Benchmark for C4H6O2N4 (Cmcm)

Volume: calculated: r2SCAN+rVV10 8.54 Å³/atom | measured: 9.20 Å³/atom (299 K, diffraction)